Simulation summary

1. alpha-dicobalt diphosphate: HSE06 maximum local magnetic moment 2.66 Bohr magnetons, saturation magnetization 0.00 T, E(lowest non-FM order) − E(FM) -1 meV per magnetic atom
2. Ba2NiOsO6 (space group Fm-3m): r2SCAN maximum local magnetic moment 1.71 Bohr magnetons, saturation magnetization 0.36 T, unsigned degree of spin polarisation at EF 100 %; vs observed: ordered moment = 2.13 μB (for Ni, 5 K, neutron powder diffraction in 45 kOe); Ba2NiOsO6 (P-3m1): saturation moment per atom = 0.071 μB (powder, 5 K, SQUID isothermal magnetization)
3. BaSr3 (space group Pm-3m): r2SCAN (remark: the magnetic order is undecided) maximum local magnetic moment 0.06 Bohr magnetons, saturation magnetization 0.04 T, unsigned degree of spin polarisation at EF 5 %
4. orthorhombic MnRhGe (space group No. 46): r2SCAN maximum local magnetic moment 3.93 Bohr magnetons, unsigned degree of spin polarisation at EF 36 %, E(lowest non-FM order) − E(FM) 51 meV per magnetic atom
5. triclinic Ga14AlCrO24 (space group No. 1): r2SCAN (remark: the magnetic order is undecided) maximum local magnetic moment 2.41 Bohr magnetons, saturation magnetization 0.08 T, E(lowest non-FM order) − E(FM) 0.0 meV per magnetic atom
6. V2RuPt (space group I4/mmm): r2SCAN maximum local magnetic moment 0.86 Bohr magnetons, saturation magnetization 0.00 T, unsigned degree of spin polarisation at EF 0.00 %, E(lowest non-FM order) − E(FM) -19 meV per magnetic atom
7. ZnMoO2 (space group R-3m): r²SCAN+U maximum local magnetic moment 1.71 Bohr magnetons, saturation magnetization 0.00 T, unsigned degree of spin polarisation at EF 0.00 %, E(lowest non-FM order) − E(FM) -88 meV per magnetic atom
8. orthorhombic Y3CoO6 (space group No. 36): r²SCAN+rVV10 (remark: the magnetic order is undecided) maximum local magnetic moment 2.72 Bohr magnetons, saturation magnetization 0.35 T, E(lowest non-FM order) − E(FM) 2 meV per magnetic atom
9. monoclinic Sc16Ge15MoO56 (space group No. 12): r2SCAN (remark: the magnetic order is undecided) maximum local magnetic moment 1.02 Bohr magnetons, saturation magnetization 0.03 T
10. hausmannite (manganomanganic oxide): HSE06 maximum local magnetic moment 4.05 Bohr magnetons, saturation magnetization 0.00 T, E(lowest non-FM order) − E(FM) -63 meV per magnetic atom; vs observed: ordered moment = 3.25 μB (hausmannite, for Mn, 4.7 K, octahedral B' site), saturation magnetisation = 0.274 T (body-centred tetragonal, 0 K)
11. triclinic Ca7AgPd8Te8O48 (space group No. 2): r²SCANh (remark: the magnetic order is undecided) maximum local magnetic moment 0.52 Bohr magnetons, saturation magnetization 0.01 T
12. tetragonal RbBa2Cr2F11 (space group No. 139): r²SCAN+U maximum local magnetic moment 2.38 Bohr magnetons, saturation magnetization 0.00 T, E(lowest non-FM order) − E(FM) -12 meV per magnetic atom